DFT results

anti-CdI2-type ditantalum carbide, -1% biaxial strain in the (0001) plane; DFT (PBEsol); lattice constant a 3.067 Å; unit-cell parameter c 4.953 Å; mass density 15.39 g/cm3; average nearest-neighbor distance 2.171 Å; smallest first-neighbour distance of carbon 2.171 Å; longest C–neighbour distance in the first coordination sphere 2.171 Å [measured: unstrained Ta2C (P-3m1): density 15.1 g/cm³ (298 K); unstrained Ta2C (α, hexagonal, P-3m1): a = 3.091 Å]
Mg$_{5}$Se$_{6}$Zn (No. 12); DFT-LDA (remark: doubtful); directionally averaged hole effective mass (harmonic mean) 0.554 m_e
ordered Hg$_{0.5}$Cd$_{0.5}$Se (No. 156); Stillinger-Weber (force field); atomic volume 28 Å^3/atom
NbO$_{6}$Pb$_{2}$Sc (No. 25), -1.5% biaxial strain in the (010) plane; B3LYP; calculated band gap 3.9 eV [measured: unstrained NbO6Pb2Sc (alloy, Pm-3m): band gap 3.2 eV (optical absorption edge)]
BNT (No. 99), at 8 GPa; optB88-vdW; directionally averaged hole effective mass (harmonic mean) 1.521 m_e
BaHfLa$_{2}$O$_{6}$ (No. 123); DFT (PBEsol); formation energy -2.4 eV/atom
ordered W$_{0.25}$Mo$_{0.75}$N (No. 12), +2.4% biaxial strain in the (100) plane; r2SCAN meta-GGA; lattice constant a 12.30 Å; lattice constant b 2.921 Å; unit-cell parameter c 5.069 Å; mass density 10.54 g/cm3; average nearest-neighbor distance 2.171 Å; smallest first-neighbour distance of molybdenum 2.154 Å
Sb (Im-3m); revPBE; atomic volume 28 Å^3/atom [measured: Sb (R-3m): volume 29.99 Å³/atom (78 K, diffraction)]
AgF$_{2}$I$_{2}$Y (No. 160); SevenNet-l3i5+D3(BJ) (machine-learned potential); formation energy -2.1 eV/atom
Fe$_{2}$Mn (No. 164), -1% biaxial strain in the (0001) plane; MEAM (force field); atomic volume 12 Å^3/atom
Co$_{2}$Ge$_{3}$Sc$_{3}$ (No. 63), -2% biaxial strain in the (001) plane; r2SCAN meta-GGA; longest Ge–neighbour distance in the first coordination sphere 2.470 Å; perpendicular strain ε$_{⊥}$ along the (001) normal 1.769 %
GeS, sheet, +1% biaxial strain in its plane; DFT (PBE); strain energy per atom 0.753 meV atom⁻¹; average in-plane stress σ$_{2D}$ (+ tensile, − compressive) 0.452 N/m